Formula, Space group, System, experiment, Theory, Remark, Volume [Å³ per atom]
SrCu2O2, "I41/amd, No. 141", -, -, rigid-ion Morse (force field), doubtful: it relaxed to a cell whose proportions differ from the given one's by over 8%, 13.7
PbGe3Te4, "Pm, No. 6", -, -, PET-OMat-S (machine-learned potential), -, 30.4
Th3P4-type La3Te4, -, -, volume = 31.79 Å³/atom (diffraction), MACE-MPA-0 (machine-learned potential), -, 32.6
Hg3S2Se, "P63mc, No. 186", pressurized to 2 GPa, -, SCAN, -, 26.0